Computed values

CdSnO3 [C2/m] was studied in hybrid DFT (HSE06), where its computed smallest direct gap equals 2.382 eV. As measured, CdSnO3 (Pnma) has an optical gap of 3.0 eV (at an unstated temperature). Within DFT (r2SCAN), La₅YSnSiC₂ [#71] (remark: doubtful: the cell and its end members may not have kept one structure) is found to have an energy of mixing from Y6SnSiC2 and La6SnSiC2 in the Fm-3m structure of 16.23 meV/atom. Within hybrid DFT (HSE06), HfGeTe [#129] (remark: without LO-TO splitting) is found to have a highest zone-center phonon frequency of 215 cm-1. Li₃InMn₄Sn₄ [#107] was studied in rev-vdW-DF2, where its density of states within about 0.4 eV of the Fermi level equals 0.720 states/eV per atom, its spin polarisation near the Fermi level equals -24.90 % and its largest spin moment on one atom equals 3.345 μB.